Simulation summary

formula & symmetry & system & theory & remark & result & expt. \\
\hline
BiNdO2Te & #11 & - & DFT-PBEsol & - & maximum site-projected spin moment 2.848 μ_B; median of the energy distribution of optical transitions 3.280 eV & - \\
VHfTaS6 & R3 & - & HSE06+D3(BJ) & - & maximum site-projected spin moment 1.802 μ_B & - \\
Mn2PbCl6 & #162 & uniaxial ε_[0001] = +2%, ε_⊥ = 0 & DFT-PBEsol & - & maximum site-projected spin moment 4.405 μ_B; MAE (positive for easy axis) -0.042 meV/atom; magnetocrystalline anisotropy energy per unit volume (positive values favor an easy axis) -0.269 MJ/m³; orbital part of the moment on the most strongly magnetic element 0.005 μ_B; E_strain 1.080 meV/atom; uniaxial stress (tension positive) 0.872 GPa & - \\
PbMnTeO6 & #149 & - & DFT (LDA) & not the ground state & maximum site-projected spin moment 2.610 μ_B & - \\
Mn2CaO5 & #59 & under uniaxial strain of +3% in the [001] direction & PBEsol+U & - & maximum site-projected spin moment 2.946 μ_B & - \\
KMn2F7 & Cmmm & - & MGGAC & - & maximum site-projected spin moment 3.790 μ_B & - \\
NiSeO3 & #62 & (001)-plane biaxial strain: -4.5%, cell clamped out of plane & r2SCAN+rVV10 & not the ground state & maximum site-projected spin moment 1.688 μ_B & unstrained NiSeO3 (Pnma): ordered moment = 2.11 μB (for Ni, 2.3 K, neutron powder diffraction) \\
C12H10CuN12 & #2 & -0.75% equibiaxial strain in (001) & PBE0-1/3 & - & maximum site-projected spin moment 0.785 μ_B & - \\
CrInBF6 & #1 & collinear up-up-down state & DFT-PBEsol & - & maximum site-projected spin moment 3.573 μ_B; total energy with respect to the solution started from parallel spins -0.075 meV per Cr atom & - \\
Mg4NiO5 & C2/m & spins up-up-down & DFT-r2SCAN & - & maximum site-projected spin moment 1.623 μ_B; total energy relative to the ferromagnetically initialised calculation 5.573 meV per Ni atom & - \\
PuK2Cl6 & #12 & - & PBEsol+U+D4 & - & maximum site-projected spin moment 4.008 μ_B & - \\
CuCoPt4Ru2 & #21 & - & DFT-PBEsol & doubtful & maximum site-projected spin moment 1.467 μ_B & - \\
C12H12Cl4CuN2 & #2 & - & DFT (LDA) & - & maximum site-projected spin moment 0.444 μ_B & - \\
LaMn2SiN & Cmcm & +0.75% uniaxial strain along [100] & DFT-PBEsol & - & maximum site-projected spin moment 1.882 μ_B & - \\
MoNa3O4 & #121 & - & TM & - & maximum site-projected spin moment 0.622 μ_B & - \\
OsF2I2 & #65 & - & r2SCAN+rVV10 & doubtful: the result may have an error that comes from the set-up or the analysis & maximum site-projected spin moment 1.073 μ_B & - \\
ReRu2Sb & Fm-3m & on the lattice of MnRu2Sb & DFT-PBEsol & - & maximum site-projected spin moment 0.903 μ_B & - \\
Ni2SiO4 & Fd-3m & - & TPSS & - & maximum site-projected spin moment 0.000 μ_B & Ni2SiO4 (Pnma): ordered moment = 2.03 μB (for Ni, 2 K, neutron powder diffraction) \\
CoCuCl3I & #1 & - & DFT-HSE06 & - & maximum site-projected spin moment 2.585 μ_B & - \\
MgV5O12 & C2 & -2% uniaxial strain along [100] & r2SCAN+rVV10 & - & maximum site-projected spin moment 1.999 μ_B & - \\
beta-MnO2 & #136 & +1.5% equibiaxial strain in (001) & DFT-r2SCAN & - & maximum site-projected spin moment 2.406 μ_B; E_strain 5.858 meV/atom; mean in-plane stress σ_∥ (positive = tensile) 6.676 GPa & unstrained MnO2 (P42/mnm): ordered moment = 2.34 μB (for Mn) \\
Sc5MnPd4 & P4/mmm & spins alternating (110) planes & DFT-r2SCAN & doubtful & maximum site-projected spin moment 4.445 μ_B; total energy relative to the ferromagnetically initialized calculation 29.07 meV per Mn atom & - \\
Mg2RuFeO6 & R3 & R3 order with 100% unlike pairs & rVV10 & doubtful: the result may owe much to the strain of another method's geometry & maximum site-projected spin moment 2.138 μ_B & - \\
NiAlNa2O4 & #10 & under 4 GPa & DFT-HSE06 & not the ground state & maximum site-projected spin moment 0.880 μ_B & - \\
MnCs2Cl5Br & #107 & 120° magnetic spiral & DFT-PBEsol & - & maximum site-projected spin moment 2.857 μ_B; ΔE vs. the calculation with initially parallel spins -3.407 meV per Mn atom & - \\
MnMgRb2F6 & #123 & +1% equibiaxial strain in (001) & LDA+U & not the ground state & maximum site-projected spin moment 4.548 μ_B & - \\
CoFeNd2O6 & #123 & - & DFT-PBEsol & - & maximum site-projected spin moment 2.942 μ_B & - \\
Mo2NbSe4Te2 & #187 & - & HSE12 & - & maximum site-projected spin moment 0.331 μ_B & - \\
ordered Mg1.5Zn0.5VO4 & #166 & under uniaxial strain of +2.4% in the [0001] direction & PBE0 & - & maximum site-projected spin moment 1.092 μ_B & - \\
PtNiO3 & #148 & - & TPSS & - & maximum site-projected spin moment 1.499 μ_B & - \\
CoCa2TeO6 & #14 & in the ferromagnetic phase & DFT-r2SCAN & - & maximum site-projected spin moment 2.680 μ_B & CoCa2TeO6 (P21/c): ordered moment = 2.37 μB (for Co, at 2.2 K, by neutron diffraction, on a powder) \\
C6H18Cr2N12 & #148 & - & r2SCAN+rVV10 & - & maximum site-projected spin moment 2.697 μ_B & - \\